Simulation summary

orthorhombic SrNb8O14 (Pbam) was studied in strained cells' stresses (r2SCAN), where its longitudinal (P-wave) modulus fed into AMSET equals 334 GPa. monoclinic OsSbTe (P21/c) (temperature: 300, bands: hse06, carriers: electrons, doping: 19) was studied in strained cells' levels (r2SCAN, without spin-orbit coupling), where its deformation potential Ξ of the conduction band equals 3.1 eV. The (20-1) surface of Sb2AsS2 (C2/m) was studied in r2SCAN+rVV10, where its ionization potential equals 4.51 eV. tetragonal ordered Hg0.5Zn0.5S (P-4m2) was studied in HSE06+D3, where its V/N equals 21.9 Å^3/atom. Within r²SCAN, orthorhombic ZnSiAsP (I212121) is found to have a density of 4.11 g/cm^3 and an energy relative to the most stable decomposition products of 8 meV per atom. Within r²SCAN, orthorhombic Gd2Co2Al (Immm) is found to have a V/N of 19.2 Å^3/atom. In experiments on Gd2Co2Al (Immm), the volume is 19.27 Å³/atom (diffraction). Within r2SCAN, for the best-conducting or the mean polarisation, orthorhombic La3IrSn (Pnma) (remark: above a zero of ε1 at 0.17 eV that is too damped to count) is found to have a lowest plasmon energy ħω_p (highest-conductivity or averaged polarization) of 12.15 eV. orthorhombic Cs2ZrO3 (Cmcm) was studied in r²SCAN, where its V/N equals 21.8 Å^3/atom. Within r2SCAN, harmonic, tetragonal Sc2CoCuSn2 (P-4m2) is found to have an RMS displacement of Sn along one axis at 298 K (r2SCAN) of 0.0741 Å. The (111) surface of L12 TiCo3 (Pm-3m) was studied in r²SCAN, where its surface energy σ equals 2.42 J m-2. The (310) surface of La4Ge2Bi (I-42d) was studied in r²SCAN, where its surface energy σ equals 0.87 J m-2. LaN2 (C2/c) was studied in rev-vdW-DF2, where its density equals 6.39 g/cm^3, its energy relative to the most stable decomposition products equals -71 meV per atom and its total density of states (TDOS) at E_F equals 0.52 per eV per atom. Within Boltzmann equation in PET-OMat, on a structure that the potential relaxed and DFT didn't, rhombohedral In3CrO6 (R-3) (temperature: 300) is found to have an average phonon linewidth as a percentage of frequency at 300 K from a BTE calculation with a machine learning potential (MLP) of 1.60 %, a coherence fraction κ_C/κ_L at 300 K (MLIP, BTE) of 3.68 %, a τ_4ph⁻¹/τ_tot⁻¹ for heat-carrying phonons at T = 300 K (machine-learned potential, Boltzmann equation) of 4.0 % and a MLIP-BTE mean free path Λ_50 at 50% thermal conductivity accumulation at 300 K of 99.1 nm. rhombohedral Fe8Al (R-3) was studied in r²SCAN, where its density equals 7.40 g/cm^3, its energy relative to the most stable decomposition products equals 1 meV per atom, its cohesion energy equals 4.64 eV atom⁻¹ and its total density of states (TDOS) at E_F equals 0.50 per eV per atom. tetragonal AuSn5As4 (I4/mmm) was studied in r2SCAN+rVV10, where its density equals 7.78 g/cm^3, its energy relative to the most stable decomposition products equals 18 meV per atom, its cohesion energy equals 3.42 eV atom⁻¹ and its total density of states (TDOS) at E_F equals 0.41 per eV per atom. Within HSE06, BiScSe3 (P21/m) is found to have a calculated band gap of 1.54 eV. Within r²SCAN, Zr2N2Se (P63/mmc) is found to have a density of 6.27 g/cm^3, an energy relative to the most stable decomposition products of -155 meV per atom and a cohesion energy of 6.58 eV atom⁻¹. Within r²SCAN, monoclinic TiNb5C4 (C2/m) is found to have a V/N of 12.9 Å^3/atom. Within r2SCAN+DMFT at 600 K with a fixed double counting, Heusler Ru2FeSn is found to have a visible light transmittance of a 10 nm metal film (DMFT) of 21 %, a paramagnetic gap from the DMFT optics calculation of 0.0 eV, a DMFT optical spectral weight below 0.5 eV relative to band theory of 205 %, a DMFT absorption coefficient at 5000 nm of 25.4 per μm, a reflectivity at 5000 nm (DMFT) of 82 % and a DMFT solar absorptance of a flat surface of 38.5 %. the orthorhombic MnIrSi(101) surface (Pnma) was studied in r²SCAN, where its surface energy σ equals 1.90 J m-2. kermesite (Sb2OS2) was studied in r2SCAN+rVV10, where its V/N equals 22.3 Å^3/atom. In the lab, it shows a volume of 22.01 Å³/atom (diffraction). Within r²SCAN, Ba2In2Sb3 (C2/m) is found to have a shear modulus G of 13 GPa and a modulus of elasticity of 34 GPa. Within r2SCAN+rVV10, orthorhombic CsNdZnTe3 (Cmcm) is found to have a density of 5.42 g/cm^3 and an energy relative to the most stable decomposition products of -7 meV per atom. In experiments on it, the density is 5.45 g/cm³ (orthorhombic, 153 K, calculated from X-ray cell). CuHg2InS4 (I-4) (temperature: 300, mass of: In, mass: 27.0) was studied in Boltzmann equation in the hybrid HSE06, with In's mass set to 27, where its off-diagonal share of the phonon thermal conductivity at 300 K in an HSE06 BTE calculation with the mass of one atomic species changed equals 7.86 %, its four-phonon scattering fraction for heat-carrying phonons at 300 K (BTE, HSE06, one element's mass changed) equals 33.5 %, its phonon mean free path at 50% cumulative lattice thermal conductivity at 300 K (BTE, HSE06, one element's mass changed) equals 97.6 nm, its lattice thermal conductivity along the a axis at 300 K from the Boltzmann transport equation using HSE06, with the mass of one element altered equals 1.41 W/m·K, its κ_ph,b (300 K, HSE06 BTE, modified mass for one atomic species) equals 1.41 W/m·K and its c-axis lattice thermal conductivity κ_l at T = 300 K from Boltzmann transport with the HSE06 hybrid functional and a modified mass for one element equals 1.29 W/m·K.